Computed values

According to DFT-PBE, AlW3 (space group Fm-3m) has a DOS within ~0.2 eV of E_F of 0.800 states/eV per atom and a mean carrier speed at the Fermi energy of 4.867 10⁵ m/s.
According to DFT-PBE, MgCd3Se2Te2 (space group P3m1) has a ΔH_f of -0.64 eV per atom.
At the PET-OMat-S (machine-learned potential) level, a sheet of GeSe shows a min. optical phonon freq. at Γ (imag. as negative) of 68.58 cm-1.
According to MACE-MPA-0+D3(BJ) (machine-learned potential), β-zirconium nitride iodide (-1.5% biaxial strain in the (0001) plane) has a strain energy of 6.711 meV atom⁻¹ and a direction-averaged in-plane stress σ_ip (positive for tension) of -3.533 GPa.
At the DFT-PBEsol level, Sn2Si5 (space group R3m) (on the lattice of Ge2Si5) shows a computed energy band gap of 0.00 eV.
At the DFT-PBEsol level, Li8SiO6 (octalithium silicate) (space group P63cm) (+1.5% shear strain between [11-20] and [1-100]) shows a strain energy of 0.336 meV atom⁻¹ and a shearing stress of 0.831 GPa.
At the GW (G0W0@PBE) level, InAgAsCl (space group P3m1) (+2% biaxial strain in the (0001) plane) shows a computed energy band gap of 0.79 eV.
At the PET-OMAD-S (machine-learned potential) level, RhHfGe (space group P-62m) (+2.25% biaxial strain in the (0001) plane) shows a strain energy of 10.11 meV atom⁻¹ and a direction-averaged in-plane stress σ_ip (positive for tension) of 3.894 GPa.
According to DFT (r2SCAN), gupeiite (triiron silicide) (at 20 GPa) has a total magnetic moment per atom of 1.44 μB per atom. In the lab, Fe3Si (D0_3, Fm-3m) at ambient pressure shows a saturation moment per atom of 1.27 μB (6.5 K, bulk, prepared at 800 C).
At the DFT-PBEsol level, SrLi4N2 (space group I41/amd) (-1.5% biaxial strain in the (001) plane) shows a strain energy of 3.025 meV atom⁻¹ and a direction-averaged in-plane stress σ_ip (positive for tension) of -2.116 GPa.
At the rev-vdW-DF2 level, Ta3LaO9 (space group C2/m) (+1% uniaxial strain along [010]) shows a computed minimum vertical band gap of 2.455 eV.
According to RPBE, Hf2ZrTiO8 (space group P-42m) (-2.4% biaxial strain in the (001) plane) has a computed energy band gap of 3.39 eV.
According to DFT-PBEsol, Pt2SrAs2 (space group P4/nmm) (-3% biaxial strain in the (001) plane) has a volume of 19.1 Å3/atom.
According to DFT (r2SCAN), AlNO4 (space group P3121) has a computed energy band gap of 6.34 eV.
At the DFT-PBE level, B4NP2As (space group Amm2) (at 8 GPa) (remark: doubtful: so small a gap may close between the k-points) shows a computed energy band gap of 0.05 eV.
At the DFT-PBE level, B2 ZnY (space group Pm-3m) shows a volume of 22.9 Å3/atom. In the lab, it shows a volume of 22.56 Å³/atom (diffraction).